DFT results

* BaLa2ThSe6 in Pmc2_1, orthorhombic: r2SCAN+rVV10 total magnetic moment per atom 0.00 Bohr magnetons per atom
* Ti6AlSi in P-6m2, hexagonal: r²SCAN total magnetic moment per atom 0.00 Bohr magnetons per atom
* LuHfN2Cl in P3m1, trigonal: r2SCAN+rVV10 cell volume per atom 16.3 Å3/atom
* Au3Sn in Pmmn, orthorhombic: r²SCAN crystal density 15.38 g/cc, ΔE vs. competing phases 55 meV atom⁻¹, cohesive energy 3.39 eV per atom, DOS at EF 0.25 per eV per atom
* Cs2LuAlO4 in Pca2_1, orthorhombic: r²SCAN crystal density 5.61 g/cc, ΔE vs. competing phases 20 meV atom⁻¹, cohesive energy 5.38 eV per atom
* PbSb2O6 in P-31m: an optimally tuned hybrid with spin-orbit coupling calculated VBM–CBM gap 3.82 eV [experimental value: optical gap = 3.54 eV (taking the edge as indirect, at an unstated temperature, by diffuse reflectance, on a powder)]
* Ba2MnTaO6 in I4/mmm, tetragonal: PBE calculated Eg^dir 0.94 eV
* MnFe2O6 in P312: r²SCAN ΔHf -1.59 eV per atom
* MnPS4 in I-4, tetragonal: r²SCAN calculated VBM–CBM gap 0.16 eV
* CsHgInF6 in Pmmm, orthorhombic: r2SCAN+rVV10 shear modulus μ 14 GPa, elastic modulus 36 GPa
* Cs3SnF5 in Pm, monoclinic: PBEsol, Reuss's bound at 300 K PBEsol Reuss bulk modulus KR at 300 K 13.3 GPa
* Pb2GeSiO6 in R3, rhombohedral: r2SCAN+rVV10 crystal density 6.97 g/cc, ΔE vs. competing phases 52 meV atom⁻¹, cohesive energy 5.21 eV per atom
* Zr3N2Se2Br2 in P-3m1: r2SCAN+rVV10 ΔHf -1.81 eV per atom
* Cs2HgTe2 in Ibam, orthorhombic: PBE calculated Eg^dir 1.45 eV
* LaScTe3 in Pnma, orthorhombic: BEEF-vdW crystal density 5.77 g/cc
* LiCuFe2Te4 in I-42m: r²SCAN cell volume per atom 27.5 Å3/atom
* Re3Ir in P63/mmc: PBE K0 362 GPa
* NiAs-type MnSe in P6_3/mmc, hexagonal: PBE maximum on-site magnetic moment 4.07 Bohr magnetons, saturation magnetization 0.00 T, energy gain of the FM state over the most stable alternative spin configuration -148.3 meV per magnetic atom
* BaCo2(PO4)2 in P-3, trigonal: r2SCAN+U total magnetic moment per atom 0.00 Bohr magnetons per atom
* Y2MgF8 in C2/m, monoclinic: the RPA on the volume (on PBEsol's orbitals) V0 (RPA) 13.11 Å3/atom
* W4CoB3 in I4/mcm, tetragonal: r²SCAN total magnetic moment per atom 0.00 Bohr magnetons per atom
* Ca2CoNi3 in P6_3/mmc, hexagonal: r²SCAN ΔHf -0.02 eV per atom
* FeOs3 in P6_3/mmc, hexagonal: r²SCAN total magnetic moment per atom 0.00 Bohr magnetons per atom
* KCu4Sb2Se2 in P4/mmm, tetragonal: r2SCAN+rVV10 cell volume per atom 20.7 Å3/atom
* GaRuO4 in I41md, share: 10: HSE06 with 10% exact exchange HSE06 band gap with 10% exact exchange 0.18 eV
* CsGdBeTe3 in Cmcm, orthorhombic: r2SCAN+rVV10 cell volume per atom 35.0 Å3/atom
* Mn3S3·2H2O in C2, monoclinic: r2SCAN+rVV10 maximum on-site magnetic moment 4.29 Bohr magnetons, saturation magnetization 0.00 T, energy gain of the FM state over the most stable alternative spin configuration -107 meV per magnetic atom
* CaLa6Au3 in P6_3mc, hexagonal: r²SCAN cell volume per atom 32.3 Å3/atom
* AgMnF3 in C2/m, monoclinic: r2SCAN+U crystal density 5.21 g/cc
* TlVO3 in Pbcm, orthorhombic: PBE ΔHf -1.96 eV per atom
* NaNi2AlO6 in C2/m: PBEsol calculated Eg^dir 1.57 eV
* CrMn3B4 in Pm, monoclinic: PBE cell volume per atom 8.3 Å3/atom